First-principles data

BaSrHf2O6 (P4/mmm) was studied in CHGNet 0.3.0+D3(BJ) (machine-learned potential), where its volume per atom equals 14 Å^3/atom. Ti3Hf2C2N3 (Imm2) (+1% biaxial strain in the (001) plane) was studied in DFT-PBE, where its volume per atom equals 11 Å^3/atom. Experimentally, unstrained Ti (P63/mmc) has a volume of 17.64 Å³/atom (diffraction). Ti (P6/mmm) (+2% biaxial strain in the (10-10) plane) was studied in GFN1-xTB (tight binding), where its volume per atom equals 19 Å^3/atom. In experiments on Te (P3221), the volume is 33.77 Å³/atom (diffraction). Te (Pm-3m) was studied in PET-OMAD-S (machine-learned potential), where its volume per atom equals 31 Å^3/atom.